1. VCl2 in C2/m, +1.5% biaxial strain in the (001) plane: PET-OMat-S+D3(BJ) (machine-learned potential) (remark: doubtful: it relaxed to a cell whose proportions differ from the given one's by over 8%) cell volume per atom 21.0 Å³/atom
2. Pb₃Ti₂SnO₉ in Cm, No. 8, biaxially strained by +0.75% in the (001) plane: MACE-MPA-0 (machine-learned potential) cell volume per atom 14.9 Å³/atom
3. GeSi2N4 in Cc, +0.8% uniaxial strain along [100]: SevenNet-0+D3(BJ) (machine-learned potential) cell volume per atom 10.2 Å³/atom
4. RuAl₂ in Fddd, No. 70: PET-OMat-S (machine-learned potential) cell volume per atom 14.1 Å³/atom
5. ordered HfSi₀.₅Ge₀.₅O₄ in Imm2, No. 44: SevenNet-0+D3(BJ) (machine-learned potential) cell volume per atom 10.6 Å³/atom
6. Pd₃NiGe₂Si₂ in Pm, No. 6: PET-OMat-S (machine-learned potential) cell volume per atom 15.2 Å³/atom
7. In₃P₂Sb in Imm2, No. 44: BLYP cell volume per atom 31.6 Å³/atom
8. Ru₃IrO₈ in C2/m, No. 12, biaxially strained by -0.75% in the (001) plane: GFN1-xTB (tight binding) cell volume per atom 10.7 Å³/atom
9. ZrGeSi₂O₈ in Pm, No. 6: PBE cell volume per atom 9.6 Å³/atom
10. Co₂Ni₃Si₁₀ in R-3m, No. 166: PBEsol cell volume per atom 12.7 Å³/atom
11. AgCrSe2 in R3m, +1.5% biaxial strain in the (11-20) plane: PBE cell volume per atom 21.8 Å³/atom; vs observed: unstrained AgCrSe2 (R3m): volume 20.66 Å³/atom (4 K, diffraction)
12. Ag₂CaSiO₄ in I-42m, No. 121: SevenNet-0 (machine-learned potential) cell volume per atom 13.8 Å³/atom